| Crystal | Space group | Functional | Result | lab value |
|---|---|---|---|---|
| HfZrGe4 | No. 38 | r2SCAN meta-GGA | reflectivity at 450 nm 54 %; reflectivity at 550 nm 56 %; reflectivity at 633 nm 57 %; reflectivity at 650 nm 57 % | - |
| NaOsH2Cl8 | No. 12 | HSE06 hybrid DFT | calculated E_gap 2.02 eV | - |
| chopinite magnesium phosphate | - | r2SCAN meta-GGA | elastic constant C11 162 GPa; elastic constant C12 42.6 GPa; elastic constant C13 64.3 GPa; elastic constant C22 221 GPa; elastic constant C23 55.0 GPa; elastic constant C33 167 GPa | - |
| Ba2AtBr3 | No. 115 | r2SCAN+rVV10 | me* (∥ ab) 0.41 mₑ; electron effective mass along [001] 0.44 mₑ | - |
| YAl2Sn | No. 123 | r2SCAN meta-GGA | real relative permittivity (n² − k²) at 633 nm -8.3; Im(ε) at 633 nm 24 | - |
| YCuSb | No. 187 | r2SCAN meta-GGA | dNN(Cu–Sb) 2.48 Å; dNN(Y–Sb) 3.23 Å | - |
| LaYS2 | No. 160 | r2SCAN meta-GGA | mean Bader effective charge QB of La 1.32 e; mean Bader effective charge QB of Y 1.81 e; mean Bader effective charge QB of S -1.56 e | - |
| K2Tl3GaBr6 | C2/m | r2SCAN+rVV10 | average Bader volume of K 21.4 Å³; average Bader volume of Tl 33.1 Å³; average Bader volume of Ga 25.4 Å³; average Bader volume of Br 41.3 Å³ | - |
| LaZr4Zn5 | No. 123 | r2SCAN meta-GGA | real relative permittivity (n² − k²) at 633 nm 4.7; Im(ε) at 633 nm 24 | - |
| Sr2Sn3 | No. 71 | r2SCAN meta-GGA | Sr 4d partial density of states at the Fermi level per eV per Sr atom 0.36; Sn 5s partial density of states at the Fermi level per eV per Sn atom 0.064; Sn 5p partial density of states at the Fermi level per eV per Sn atom 0.44 | - |
| FrRa2Zn2F9 | No. 160 | r2SCAN shifted to the HSE06 gap | static index of refraction (electronic only) 1.59; high-frequency dielectric constant 2.53; 589 nm refractive index 1.60; birefringence Δn at long wavelengths 0.004; Δn(589 nm) 0.005; νd 89 | - |
| IrSnAs | No. 14 | r2SCAN meta-GGA | average Bader volume of Ir 21.1 Å³; average Bader volume of Sn 20.5 Å³; average Bader volume of As 19.3 Å³ | - |
| Nb4OTe9I4 | C2/c | r2SCAN+rVV10 | energy separation between the two highest valence bands 0.01 eV | - |
| ScHfZr4Si4 | P4/m | r2SCAN meta-GGA | mean Bader effective charge QB of Sc 1.34 e; mean Bader effective charge QB of Hf 0.89 e; mean Bader effective charge QB of Zr 1.17 e; mean Bader effective charge QB of Si -1.72 e | - |
| Sc2O2IBr | No. 12 | r2SCAN+rVV10 | scandium 3d occupation number per atom 1.3; VBM-referenced center of mass of the occupied Sc 3d partial DOS -3.64 eV; oxygen 2p occupation number per atom 4.9; VBM-referenced center of mass of the occupied O 2p partial DOS -3.82 eV; iodine 5p occupation number per atom 5.4; VBM-referenced center of mass of the occupied I 5p partial DOS -1.44 eV | - |
| Y2PdAg | No. 225 | r2SCAN meta-GGA | interband ε2 at 3 eV 4.9; interband ε2 at 5 eV 7.5 | - |
| ScCoSn | No. 129 | r2SCAN meta-GGA | electronic DOS at the Fermi energy 0.52 per eV per atom | - |
| RhCu3Al6 | P3m1 | r2SCAN meta-GGA | G-modulus 84.4 GPa; tensile modulus 207 GPa; Poisson's ratio σ 0.23; D_calc 5.11 g/cm³; bulk modulus 127 GPa; universal anisotropy index A^U 0.21 | - |
| Ca2TiRh5B2 | No. 127 | r2SCAN meta-GGA | Ca 3d partial density of states at the Fermi level per eV per Ca atom 0.14; Ti 3d partial density of states at the Fermi level per eV per Ti atom 0.51; Rh 4d partial density of states at the Fermi level per eV per Rh atom 0.21; B 2p partial density of states at the Fermi level per eV per B atom 0.20 | - |
| Li2EuSiO4 | No. 121 | r2SCAN meta-GGA | electric field gradient Vzz at Li 0.28 ×10²¹ V/m²; ηQ(Li) 0.00; size of the Li NMR quadrupolar coupling CQ 0.269 MHz; highest ν_NQR(Li) 0.134 MHz; electric field gradient Vzz at Eu -0.43 ×10²¹ V/m²; ηQ(Eu) 0.00 | - |
| Sr3Tl2Pb | No. 65 | r2SCAN meta-GGA | CIELAB lightness 81; CIELAB red-green coordinate a* 12; colour coordinate b* 6; chroma in the CIE L*a*b* colour space 13 | - |
| CaMgNiH4 | No. 198 | r2SCAN + SOC | Eg (r2SCAN+SOC) 2.16 eV | - |
| Y6BiSe3S2 | C2/m | r2SCAN meta-GGA | interband ε2 at 3 eV 4.5; interband ε2 at 5 eV 7.3 | - |
| ScNi2RuB | No. 123 | r2SCAN meta-GGA | ΔEf -0.51 eV per atom | - |
| Bi3PtO7 | C2221 | r2SCAN meta-GGA | dNN(Pt–O) 2.00 Å; dNN(Bi–O) 2.25 Å | - |
| RbCd(CO3)F | No. 187 | HSE06 hybrid DFT | calculated E_gap 3.58 eV | optical gap = 5.05 eV (powder, diffuse reflectance) |
| Ca3In4Ge2 | No. 189 | r2SCAN meta-GGA | mean Bader effective charge QB of Ca 1.37 e; mean Bader effective charge QB of In -0.33 e; mean Bader effective charge QB of Ge -1.40 e | - |
| CaSb3Se6 | No. 11 | r2SCAN+rVV10 | G-modulus 14.8 GPa; tensile modulus 38.8 GPa; Poisson's ratio σ 0.31; D_calc 5.38 g/cm³; bulk modulus 33.2 GPa; universal anisotropy index A^U 1.4 | - |
| LaY2Pd4Ga2 | No. 12 | r2SCAN meta-GGA | average Bader volume of La 22.4 Å³; average Bader volume of Y 16.5 Å³; average Bader volume of Pd 23.3 Å³; average Bader volume of Ga 19.4 Å³ | - |
| Cs2Ce2HfSe6 | C2/m | r2SCAN+rVV10 | electric field gradient Vzz at Cs -10.8 ×10²¹ V/m²; ηQ(Cs) 0.21; size of the Cs NMR quadrupolar coupling CQ 0.892 MHz; highest ν_NQR(Cs) 0.190 MHz; electric field gradient Vzz at Hf 1.55 ×10²¹ V/m²; ηQ(Hf) 0.72 | - |
| Bi2ScIrO8 | Cmmm | r2SCAN meta-GGA | ΔEf -1.50 eV per atom | - |
| Ni8Sn2Sb | No. 71 | r2SCAN meta-GGA | first-neighbor distance r(Ni–Ni) 2.52 Å; dNN(Ni–Sb) 2.52 Å; dNN(Ni–Sn) 2.53 Å | - |